DFT results

| Crystal | System | Method | Remark | Highest optical phonon frequency at Γ [cm^-1] | lab value |
|---|---|---|---|---|---|
| h-magnesia | at 4 GPa | LDA | without LO-TO splitting | 573 | MgO (rocksalt, Fm-3m) at ambient pressure: highest zone-centre phonon 396.5 cm⁻¹ (single crystal, 295 K, infrared reflectance) |